First-principles data

compound, symmetry, system, method, remark, result, measured
Ge2S3H2, R-3, at 1.5 GPa, HSE06+D3, -, volume 19.3 Å³/atom, -
AlCoMg2, "P6_3/mmc, No. 194", on the lattice of Mg2PtAl, DFT (r2SCAN), -, average distance from each atom to its closest neighbor 2.679 Å; average of the 11 shortest interatomic distances from the Co site 2.789 Å, -
TlRb2Cl5, "I4mm, No. 107", -, DFT (LDA), -, single-crystal elastic constant C11 29.17 GPa; single-crystal elastic constant C12 21.42 GPa; single-crystal elastic constant C13 19.29 GPa; single-crystal elastic constant C33 19.46 GPa; single-crystal elastic constant C44 -129.7 GPa, -
C7H4BrNS, "P2_1, No. 4", -, r2SCAN+D3(BJ), -, volume 12.5 Å³/atom, -
Pt5Hf3, "Pbam, No. 55", -, hybrid DFT (HSE06), -, bulk modulus K 208 GPa, -
ScSe3, "Cmcm, No. 63", "+2.4% uniaxial strain along [010], other dimensions held", SOGGA, -, DOS near E_F (about ±0.2 eV) 0.191 states/eV per atom, -
Ag2EuSi2, "I4/mmm, No. 139", -0.8% biaxial strain in the (110) plane, DFT (r2SCAN), -, DOS near E_F (about ±0.2 eV) 0.969 states/eV per atom; electron spin polarization in an energy window around E_F 73.11 %; maximum site-projected spin moment 6.406 Bohr magnetons, -
AlIr6Zr, "P4/mmm, No. 123", +1% uniaxial strain along [001], hybrid DFT (HSE06), -, calculated energy gap 0.00 eV, -
Sn2AlAu4Ag, "Pmm2, No. 25", -, SG4, -, volume 18.5 Å³/atom, -
BaCu2O2, I41/amd, -, hybrid DFT (HSE06), doubtful: two programs disagree under PBEsol, cell parameter along the c axis 10.06 Å, "a = 5.722, c = 10.064 Å (diffraction)"
Zn2CdMgS4, "I-42m, No. 121", +1.5% biaxial strain in the (001) plane, hybrid DFT (HSE06), -, calculated energy gap 3.11 eV, -
PbCd3SeTe3, "P3m1, No. 156", -, r2SCAN0, -, calculated energy gap 2.10 eV, -
FePdCuF6, "P4_2nm, No. 102", -, PBE+U, -, maximum site-projected spin moment 4.350 Bohr magnetons, -
PdCrP, "P-62m, No. 189", spins parallel, OFR2, -, calculated energy gap 0.00 eV, -
Ge3SiC4, "P-6m2, No. 187", "+2% uniaxial strain along [11-20], other dimensions held", hybrid DFT (HSE06), -, calculated energy gap 2.19 eV, -
Pb2CaTe3, "C2/c, No. 15", -, DFT-PBEsol, doubtful, effective mass of electrons 0.17 m₀, -
Sb5Se4, "I4/m, No. 87", -, r2SCAN+D3(BJ), -, volume 28.2 Å³/atom, -
Ru2MoNb3, "P4/mmm, No. 123", +2% biaxial strain in the (001) plane, DFT-PBEsol, doubtful, DOS near E_F (about ±0.2 eV) 0.833 states/eV per atom, -
NiGeO2, "P1, No. 1", -, DFT-PBEsol, -, volume 11.3 Å³/atom, -
W3TiSe8, P-6m2, -, r2SCAN-L, doubtful: it includes the strain energy of another functional's geometry, enthalpy of formation -0.70 eV/atom, -
BiSn4Ga2As, "P1, No. 1", -, DFT (r2SCAN), -, DOS near E_F (about ±0.4 eV) 0.144 states/eV per atom; Hill shear modulus 23.67 GPa; modulus of elasticity (Hill average) 60.44 GPa; highest Γ-point phonon frequency of the simulation cell 229.1 cm^-1; energy relative to the ordered I-4 structure 7.538 meV/atom; Hill-averaged Poisson ratio 0.277, -
ScPt2Cu, P4/mmm, -, DFT (r2SCAN), -, crystal density 13.69 g/cm³; average distance from each atom to its closest neighbor 2.743 Å; lattice parameter along the a axis 4.032 Å; cell parameter along the c axis 3.720 Å; average of the 12 shortest interatomic distances from the Cu site 2.779 Å, -
Cr2B (dichromium boride), "Fddd, No. 70", +3% uniaxial strain along [100], DFT (r2SCAN), -, volume 9.4 Å³/atom, unstrained Cr2B (I4/mcm): volume = 9.67 Å³/atom (diffraction)
Nb2V2S5Se3, "Pm, No. 6", -, rev-vdW-DF2, -, volume 19.1 Å³/atom, -
InBi2S4I, "C2/m, No. 12", +3% biaxial strain in the (001) plane, PET-MAD-S 1.6 (machine-learned potential), -, volume 28.3 Å³/atom, -
Nb2SSe3, "P3m1, No. 156", -, r2SCAN+D3(BJ), -, volume 21.5 Å³/atom, -
Mn6Te5S, "R3, No. 146", -, hybrid DFT (HSE06), -, calculated min. direct gap 1.676 eV; maximum site-projected spin moment 4.544 Bohr magnetons, -
Cs2SiF6 (cesium hexafluorosilicate), "Fm-3m, No. 225", -, HISS, -, calculated min. direct gap 10.47 eV, -
IrUSi, "Pnma, No. 62", -, hybrid DFT (HSE06), -, calculated energy gap 0.00 eV, -
Ti2LaBaN5, "P4/mmm, No. 123", +1.5% uniaxial strain along [001], PET-OMat-S (machine-learned potential), -, "energy difference ΔE with respect to the unstrained lattice 1.676 meV/atom; uniaxial stress (+ tensile, − compressive) 2.445 GPa", -
La2AsBi, "Fd-3m, No. 227", -, DFT (r2SCAN), -, enthalpy of formation -1.57 eV/atom, -
CaCu2ZnO4, Pmmm, -, rev-vdW-DF2, -, enthalpy of formation -1.39 eV/atom, -